{"formula": "tetragonal Ti3CrMn4", "sg": "P4/mmm", "xc": "DFT-PBEsol", "cell length a [Å]": 2.890, "c lattice constant [Å]": 11.67, "density [g/cc]": 7.076, "mean nearest-neighbour distance [Å]": 2.484, "average nearest-neighbor distance around Cr (CN = 8) [Å]": 2.442}
{"formula": "cubic GdAgCu4", "sg": "F-43m", "xc": "DFT-PBEsol", "cell length a [Å]": 7.053, "lab value": "a = 7.163 Å (AuBe5 type, powder, X-ray diffraction)"}
{"formula": "tetragonal LuSi2NbO8", "sg": "I-4", "case": "Si-site Sb (Sb_Si) (site 2 of 2), substitution level 1/8", "xc": "DFT (r2SCAN)", "cell length a [Å]": 4.780, "c lattice constant [Å]": 10.51, "avg. dopant–NN distance (4 neighbors) [Å]": 1.875, "volumetric strain based on volume per atom [%]": 2.221}
{"formula": "trigonal Sn4Ge2STe5", "sg": "P3m1", "case": "Te-site Cl (Cl_Te) (site 5 of 5), substitution level 1/20", "xc": "DFT (r2SCAN)", "cell length a [Å]": 4.303, "c lattice constant [Å]": 22.47, "avg. dopant–NN distance (6 neighbors) [Å]": 3.255, "volumetric strain based on volume per atom [%]": -0.430}
{"formula": "monoclinic Pd3Ni5Ge4", "sg": "Pm", "case": "Pd-site Zn (Zn_Pd) (site 1 of 3), substitution level 1/6", "xc": "DFT (r2SCAN)", "cell length a [Å]": 5.064, "unit cell dimension b [Å]": 3.693, "c lattice constant [Å]": 8.366, "avg. dopant–NN distance (13 neighbors) [Å]": 2.759, "volumetric strain based on volume per atom [%]": 0.018}
{"formula": "hexagonal YPd6Ga4", "sg": "P-6m2", "case": "Ga-site Cd (Cd_Ga) (9-fold site), substitution level 1/12", "xc": "DFT (r2SCAN)", "cell length a [Å]": 7.330, "c lattice constant [Å]": 3.888, "avg. dopant–NN distance (9 neighbors) [Å]": 2.693, "volumetric strain based on volume per atom [%]": 1.525}
{"formula": "rhombohedral Ba2Pt6GaAs", "sg": "R-3m", "xc": "DFT (r2SCAN)", "cell length a [Å]": 6.691, "c lattice constant [Å]": 16.93}
{"formula": "monoclinic nickel tungsten oxide (NiWO4)", "sg": "P21/c", "xc": "DFT (r2SCAN)", "cell length a [Å]": 5.514, "unit cell dimension b [Å]": 4.679, "c lattice constant [Å]": 5.545, "density [g/cc]": 7.821, "mean nearest-neighbour distance [Å]": 1.912, "angle β between the conventional lattice vectors a and c [degrees]": 114.5}
{"formula": "orthorhombic La2CuZn4Ga3", "sg": "C222", "case": "Zn-site Ag (Ag_Zn) (site 3 of 3), substitution level 1/12", "xc": "DFT (r2SCAN)", "cell length a [Å]": 6.110, "unit cell dimension b [Å]": 6.100, "c lattice constant [Å]": 10.36, "avg. dopant–NN distance (5 neighbors) [Å]": 2.650, "volumetric strain based on volume per atom [%]": 0.693}
{"formula": "1T-hafnium(IV) telluride", "xc": "r2SCAN+D3(BJ)", "cell length a [Å]": 3.961, "c lattice constant [Å]": 6.766, "lab value": "a = 3.949, c = 6.651 Å (octahedral coordination)"}
{"formula": "rhombohedral Ir3Co4", "sg": "R3m", "case": "Co-site Ru (Ru_Co) (site 3 of 4), 25% Ru doping", "xc": "DFT-PBEsol", "cell length a [Å]": 2.640, "c lattice constant [Å]": 43.90, "avg. dopant–NN distance (12 neighbors) [Å]": 2.630, "volumetric strain based on volume per atom [%]": 2.882}
{"formula": "monoclinic strontium orthogermanate (Sr2GeO4)", "sg": "P21/c", "xc": "hybrid DFT (HSE06)", "cell length a [Å]": 5.863, "unit cell dimension b [Å]": 7.219, "c lattice constant [Å]": 11.11, "angle β between the conventional lattice vectors a and c [degrees]": 116.9}
{"formula": "FeCo2S4", "sg": "I41/amd", "xc": "DFT (r2SCAN)", "cell length a [Å]": 6.553, "c lattice constant [Å]": 9.267}
{"formula": "monoclinic ordered Hf0.75Ti0.25O2", "sg": "Pm", "case": "O-site P (P_O) (site 4 of 8), substitution level 1/32", "xc": "hybrid DFT (HSE06)", "cell length a [Å]": 5.617, "unit cell dimension b [Å]": 3.318, "c lattice constant [Å]": 6.468, "avg. dopant–NN distance (14 neighbors) [Å]": 2.620, "volumetric strain based on volume per atom [%]": 3.443}
{"formula": "hexagonal Pd3In", "sg": "P63/mmc", "xc": "DFT (r2SCAN)", "cell length a [Å]": 5.691, "c lattice constant [Å]": 4.567}
{"formula": "trigonal Ba3Ti2MoO9", "sg": "P-3m1", "xc": "DFT (r2SCAN)", "cell length a [Å]": 5.670, "c lattice constant [Å]": 6.949}
{"formula": "trigonal TaNb5C6", "sg": "P-3m1", "case": "C-site S (S_C) (site 3 of 3), substitution level 1/24", "xc": "DFT (r2SCAN)", "cell length a [Å]": 3.185, "c lattice constant [Å]": 15.63, "avg. dopant–NN distance (6 neighbors) [Å]": 2.485, "volumetric strain based on volume per atom [%]": 1.943}
{"formula": "half-Heusler TiNiSb", "xc": "DFT (r2SCAN)", "cell length a [Å]": 5.911, "lab value": "a = 5.872 Å (diffraction)"}
{"formula": "HgMg3Te4", "sg": "Cm", "xc": "DFT-PBEsol", "cell length a [Å]": 7.921, "unit cell dimension b [Å]": 4.583, "c lattice constant [Å]": 15.09, "density [g/cc]": 4.827, "mean nearest-neighbour distance [Å]": 2.793, "average nearest-neighbor distance around Mg (CN = 4) [Å]": 2.792}
{"formula": "tetragonal ZrVGe", "sg": "I4/mmm", "case": "vanadium-site Hf (Hf_V), substitution level 1/10", "xc": "DFT (r2SCAN)", "cell length a [Å]": 3.752, "c lattice constant [Å]": 14.64, "avg. dopant–NN distance (8 neighbors) [Å]": 2.757, "volumetric strain based on volume per atom [%]": 1.775}
{"formula": "orthorhombic copper(II) aluminate (CuAl2O4)", "sg": "Fddd", "xc": "DFT-PBEsol", "cell length a [Å]": 8.078, "unit cell dimension b [Å]": 8.079, "c lattice constant [Å]": 8.081}
{"formula": "hcp aluminium", "sg": "P63/mmc", "case": "substitutional Sn dopant (Sn_Al), substitution level 1/48", "xc": "DFT (r2SCAN)", "cell length a [Å]": 2.828, "c lattice constant [Å]": 4.697, "avg. dopant–NN distance (12 neighbors) [Å]": 2.925, "volumetric strain based on volume per atom [%]": 1.566}
{"formula": "CaNi2Ga2", "case": "slab model of the (100) surface, with a thickness of about 8 Å", "xc": "DFT-PBEsol", "cell length a [Å]": 4.120, "unit cell dimension b [Å]": 9.525, "mean nearest-neighbour distance [Å]": 2.436, "thickness d from the bottommost to the topmost atom [Å]": 6.345}
{"formula": "monoclinic In11SnSe12", "sg": "Cm", "xc": "DFT (r2SCAN)", "cell length a [Å]": 11.03, "unit cell dimension b [Å]": 8.279, "c lattice constant [Å]": 14.87}
{"formula": "tetragonal lanthanum orthotantalate (LaTaO4)", "sg": "I41/a", "xc": "DFT-PBEsol", "cell length a [Å]": 5.377, "c lattice constant [Å]": 11.46, "density [g/cc]": 7.696, "mean nearest-neighbour distance [Å]": 1.978, "minimum interatomic distance [Å]": 1.878}
{"formula": "orthorhombic ZrRhP", "sg": "Pnma", "xc": "DFT (r2SCAN)", "cell length a [Å]": 6.516, "unit cell dimension b [Å]": 3.800, "c lattice constant [Å]": 7.407}
{"formula": "CsNaPtAs2", "sg": "C2/c", "xc": "DFT (r2SCAN)", "cell length a [Å]": 6.903, "unit cell dimension b [Å]": 12.78, "c lattice constant [Å]": 6.252}
{"formula": "tetragonal Ti2CrZn", "sg": "P4/mmm", "xc": "DFT (r2SCAN)", "cell length a [Å]": 3.086, "c lattice constant [Å]": 6.140}
{"formula": "L10 CoPt", "sg": "P4/mmm", "case": "Co-site Cd (Cd_Co), substitution level 1/16", "xc": "DFT-PBEsol", "cell length a [Å]": 2.671, "c lattice constant [Å]": 3.699, "avg. dopant–NN distance (12 neighbors) [Å]": 2.733, "volumetric strain based on volume per atom [%]": 1.891}
{"formula": "orthorhombic AgCNS", "sg": "Pnnm", "case": "Co substituting for Ag, 1 in 8", "xc": "DFT (r2SCAN)", "cell length a [Å]": 6.833, "unit cell dimension b [Å]": 11.13, "c lattice constant [Å]": 4.143, "mean dopant–nearest-neighbour distance [Å]": 1.893, "volumetric strain based on volume per atom [%]": -2.861}
{"formula": "monoclinic PbCd3Se2Te2", "sg": "Pm", "xc": "hybrid DFT (HSE06)", "cell length a [Å]": 7.616, "unit cell dimension b [Å]": 4.592, "c lattice constant [Å]": 8.378}
{"formula": "tetragonal GeTe3", "sg": "P4/mmm", "xc": "DFT (r2SCAN)", "cell length a [Å]": 4.388, "c lattice constant [Å]": 6.207, "density [g/cc]": 6.328, "mean nearest-neighbour distance [Å]": 3.103, "average nearest-neighbor distance around Ge (CN = 6) [Å]": 3.103}